formula  symmetry  case  method  remark  result  experimental value
HfSn₃S₈  I4̄2m, #121  -  PBE  -  mean atomic volume 22.2 Å3/atom  -
NbMoN₂  P3m1, #156  -  PET-OMat-S (machine-learned potential)  -  elastic stiffness constant C44 240.0 GPa; νH 0.248; longitudinal acoustic velocity (polycrystalline average) 8.204 km/s; polycrystalline shear wave velocity 4.747 km/s; elastic-constant Debye temperature TD 714.7 K  -
Mg₂ZnO₃  P3m1, #156  +1.6% isotropic strain within the (0001) plane  LDA  -  average electron effective mass 0.32 m_0  -
Cr11MnP6  Imm2  -  PBE  -  enthalpy of formation -0.41 eV per atom  -
CuGaF₂Cl₂  P4mm, #99  -  PBE+D2  doubtful  mean density of states in a window of roughly ±0.2 eV centred on EF 0.296 states/eV per atom  -
Ga₆P₃As₂Sb  Cm, #8  -  GFN1-xTB (tight binding)  without LO-TO splitting  top zone-centre optical mode 318 cm⁻¹  -
SrHfNi₂Sb₂  R3m, #160  -  MACE-MPA-0 (machine-learned potential)  -  GH 37.74 GPa; E_VRH 94.65 GPa; elastic stiffness constant C11 136.7 GPa; elastic stiffness constant C12 48.05 GPa; elastic stiffness constant C13 40.01 GPa; elastic stiffness constant C33 75.28 GPa  -
Ni₅AuSn₂  Amm2, #38  -3% [010] uniaxial strain  PBE  -  mean density of states in a window of roughly ±0.2 eV centred on EF 0.559 states/eV per atom  -
ZrVSiGe  Pm, #6  -  PBEsol  -  average V-site bond length (7 nearest neighbors) 2.631 Å  -
ordered In₁.₅Al₀.₅O₃  R3, #146  +5.4% shear deformation between [11̄00] and [0001]  PBE  -  mean nearest-neighbour (NN) spacing 2.008 Å; shortest In–neighbor distance in the first coordination shell 2.108 Å; first-shell In bond distance (max.) 2.399 Å  -
Al3GaP4  P-43m  -  PBE  -  unit-cell edge length a 5.504 Å; volumetric mass density 2.735 g/cm³; mean nearest-neighbour (NN) spacing 2.382 Å; shortest P–neighbor distance in the first coordination shell 2.381 Å; first-shell P bond distance (max.) 2.390 Å  -
InAl₂  P3̄m1, #164  -  PBE  -  lowest optical phonon frequency at Γ (imaginary shown as negative) 36.08 cm⁻¹  -
In₆N₂As₃Sb  P3m1, #156  -  LDA  -  mean atomic volume 23.8 Å3/atom  -
LaYAl₂O₆  Imm2, #44  -  PBE  -  average electron effective mass 0.84 m_0  -
MgNiS₂  Fd3̄m, #227  lattice fixed to that of MnNiS₂  LDA  -  mean nearest-neighbour (NN) spacing 2.315 Å; average Mg-site bond length (6 nearest neighbors) 2.452 Å  -
WReS₂Te₂  -  nanosheet  r²SCAN  doubtful  electron work function 3.64 eV  -
ordered NbS₁.₅Se₀.₅  P3m1, #156  -  PBE+D3(BJ)  -  elastic stiffness constant C44 3.59 GPa; νH 0.330  -
Sn₄Ge₇Si  P3m1, #156  +0.8% isotropic strain within the (0001) plane  LDA  -  mean atomic volume 25.8 Å3/atom  -
ordered GaP₀.₅As₀.₅  P4̄m2, #115  -  LDA  -  GH 50.85 GPa; E_VRH 126.3 GPa; elastic stiffness constant C11 158.8 GPa; elastic stiffness constant C12 28.60 GPa; elastic stiffness constant C13 57.75 GPa  -
ordered GaTe₀.₅Se₀.₂₅S₀.₂₅  P3m1, #156  -  PBE+D3(BJ)  -  mean atomic volume 26.4 Å3/atom  -
LiInO₂ (lithium indium oxide)  P4/mmm, #123  -  rev-vdW-DF2  -  mean atomic volume 10.4 Å3/atom  -
LiGaS₂ (lithium gallium sulfide)  P3m1, #156  -  PBEsol  doubtful  mean nearest-neighbour (NN) spacing 2.263 Å; average Ga-site bond length (4 nearest neighbors) 2.353 Å  -
SbF₅ (antimony pentafluoride)  P6₃/mmc, #194  -  PET-MAD-S 1.6+D3(BJ) (machine-learned potential)  -  mean atomic volume 16.0 Å3/atom  -
PbZrO3  Pnma  -  PBE  -  average electron effective mass 0.39 m_0  -
ordered TiGa₀.₂₅Al₀.₇₅  Pmmm, #47  -  PBE  -  B0 115 GPa  -
Mn₃Co₂Ni  P4/mmm, #123  -  PW91  -  mean density of states in a window of roughly ±0.2 eV centred on EF 0.785 states/eV per atom; spin polarization ratio near the Fermi energy 59.54 %; highest spin magnetic moment among all atomic sites 3.223 Bohr magnetons  -
In₂SbF  -  nanosheet  RPBE  doubtful  orientationally averaged effective hole mass (harmonic average) 0.088 m_0  -
Ta₂O₅ (tantala)  Pmmn, #59  +0.75% [010] uniaxial strain  PBE  -  calculated electronic band gap 2.29 eV  unstrained Ta2O5 (phase not stated): band gap 4.2 eV (300 K)
CuZnO2  P4mm  -  LDA  -  mean density of states in a window of roughly ±0.2 eV centred on EF 0.216 states/eV per atom; mean magnitude of the group velocity on the Fermi surface 5.453 10⁵ m/s  -
BiTaO₄ (bismuth tantalate)  Cmmm, #65  -  r²SCAN  -  mean atomic volume 14.2 Å3/atom  BiTaO4 (Pnna): volume 13.72 Å³/atom (diffraction)
ZrSi (zirconium monosilicide)  Fm3̄m, #225  lattice fixed to that of ZrAs  rVV10  -  B0 91 GPa  -
ordered NiGe₀.₂₅Si₀.₇₅  Pm, #6  +1% [100] uniaxial strain  LDA  -  mean atomic volume 11.8 Å3/atom  -